Simulation summary

| Crystal | Space group | System | Method | Result | experimental value |
|---|---|---|---|---|---|
| Ba3HfTi2O9 | Cm | - | r2SCAN+rVV10 | density 6.95 g/cm³; energy above competing phases 5 meV/atom; cohesive energy 6.82 eV/atom | - |
| Si: the Si(001) surface with 1 As, 1 P, 1 Si and 2 H added, structure b76b90 | - | - | PBEsol | energy from the start -0.80 eV | - |
| Bi2ThO4Cl2 | I4/mmm | - | r2SCAN+D4 | density-of-states mass of the electrons 0.64 mₑ; electrons' least distance to the next band, among the states near their edge 0.52 eV; electron mass in the lightest direction 0.33 mₑ; electron mass in the heaviest direction 4.19 mₑ; electrons' distance to the next band at their edge 0.71 eV; density-of-states mass of the holes 2.82 mₑ | - |
| AcIr2As | P6222 | - | DFT (r2SCAN) | magnetic moment 0.00 μB per atom | - |
| diyttrium carbide electride | R-3m | (10-17) slab | r2SCAN+rVV10 | surface energy 1.17 J/m² | - |
| La2YGaO6 | R-3 | - | DFT (r2SCAN) | magnetic moment 0.00 μB per atom | - |
| ordered Ga1.125Al0.875O3 | R3 | - | DFT (r2SCAN) | magnetic moment 0.00 μB per atom | - |
| CsAcTe2 | Fm-3m | (211) slab | r2SCAN+rVV10 | ionization energy 4.49 eV | - |
| MgGa2Se4 | P-42m | - | HSE06+D3 | calculated least direct gap 2.40 eV; density 4.71 g/cm³; energy above competing phases 24 meV/atom | MgGa2Se4 (defect chalcopyrite-like, tetragonal, I-4): band gap = 2.96 eV (powder, 300 K, UV-Vis-NIR diffuse reflectance) |
| Y2Hf4W9Re3 | P-3m1 | - | DFT-PBE | formation energy -0.14 eV per atom | - |
| LiLa2Mg3 | P4332 | - | DFT (r2SCAN) | magnetic moment 0.00 μB per atom | - |
| Ru2TiSi | Fm-3m | (311) slab | r2SCAN+rVV10 | work function 3.69 eV | - |
| Ti2Os | I4/mmm | (001) surface | DFT-PBE | surface energy 1.90 J/m² | - |
| CsCl-type LaTl | Pm-3m | - | DFT-PBE | magnetic moment 0.00 μB per atom | - |
| NiZr2S4 | P-3m1 | - | DFT (r2SCAN) | density 4.53 g/cm³; energy above competing phases 7 meV/atom; cohesive energy 5.54 eV/atom; states at Fermi level 0.02 per eV per atom | - |
| BaScPt2 | P21/m | - | DFT (r2SCAN) | magnetic moment 0.00 μB per atom | - |
| N-melilite (Y2Si3O3N4) | - | - | DFT (r2SCAN) | density 4.30 g/cm³; energy above competing phases 26 meV/atom; cohesive energy 6.50 eV/atom | - |
| Co2HfSi | Fm-3m | - | DFT (r2SCAN) | largest atomic moment 1.18 μB; magnetisation 0.45 T; size of the spin polarisation at Fermi level 100 %; lead of parallel spins over the best other order 146 meV per magnetic atom | - |
| CsTlSnCl6 | F-43m | - | r2SCAN+rVV10 | magnetic moment 0.00 μB per atom | - |
| delafossite copper gallium oxide | R-3m | (01-12) slab | HSE06, with the vacuum from r2SCAN+rVV10 | ionisation energy by HSE06 5.80 eV; electron affinity by HSE06 at the most stable face 3.24 eV | - |
| MnCo4ZnGe2 | P4/mmm | - | DFT (r2SCAN) | density 9.03 g/cm³; energy above competing phases 40 meV/atom; cohesive energy 4.04 eV/atom; states at Fermi level 0.43 per eV per atom | - |
| BaInGeH | P63mc | - | r2SCAN+rVV10 | density 5.47 g/cm³; cohesive energy 3.38 eV/atom | - |
| WPt | Pmma | (011) slab | DFT-PBE | surface energy 2.45 J/m² | - |
| TaS2I2 | P-1 | - | the Bethe-Salpeter equation (on r2SCAN's bands) | binding energy of the lowest singlet exciton by the Bethe-Salpeter equation 0.409 eV; separation of the lowest singlet from the first that isn't dark 295 meV; height of the lowest singlet exciton above the lowest triplet 145.9 meV | - |